DFT results

At the HSE level, ScBiSTe2 (R3m) shows a computed E_gap of 0.8 eV.
At the PBE+D3(BJ) level, SnSSe (P2_1/m) shows a mean atomic volume of 24 Å³ per atom.
At the r²SCAN level, β-quartz germanium dioxide shows a conduction-band effective mass of 0.39 m_e.
At the GGA-PBEsol level, Pt2LiAg3H4 (C2) shows a formation energy per atom of -0.1 eV per atom.
At the GGA-PBEsol level, cobalt (Fm-3m) shows an electronic DOS in a window of about ±0.2 eV centered on the Fermi energy of 1.113 states/eV per atom, a mean Fermi speed of 3.843 10⁵ m/s, an electron spin polarization in an energy window around E_F of -74.00 % and a maximum spin magnetic moment on a single atom of 1.734 Bohr magnetons. Experimentally, Co (cubic close-packed (fcc), nanocrystalline, Fm-3m) has an ordered moment of 1.8 μB (film, 21.6 nm, for Co, 300 K, SQUID magnetometry).
According to GGA-PBE, boron substituting for silicon (B_Si) in Ge2SiN4 (I-42d) (substitution level 1/4) has a total spin moment per cell of 0.999 Bohr magnetons and a maximum spin magnetic moment on a single atom of 0.085 Bohr magnetons.
At the GGA-PBE level, lead substituting for aluminum (Pb_Al) (site 2 of 3) in Al3Mg5 (Amm2) (substitution level 1/24) shows an electronic DOS in a window of about ±0.4 eV centered on the Fermi energy of 0.433 states/eV per atom.
At the RPBE level, Pt2GeSi (P4mm) shows an electronic DOS in a window of about ±0.4 eV centered on the Fermi energy of 0.185 states/eV per atom.